First-principles data

[r2SCAN+U] monoclinic Ca₇Fe₂O₉ (#8) (remark: the magnetic order is undecided): net magnetic moment μ = 0.4 μ_B/atom
[r²SCAN] FePS (P21/c): formation energy = -0.5 eV/atom
[r2SCAN+rVV10] BiAuBr6 (C2/c): volume per atom = 31 A^3/atom [experiment: BiAuBr6 (P-1): volume = 31.30 Å³/atom (diffraction)]
[r²SCAN] tetragonal SiO₂ (silica) (#122): calculated bandgap = 6.2 eV [experiment: SiO2 (phase not stated): band gap = 9.0 eV (indirect)]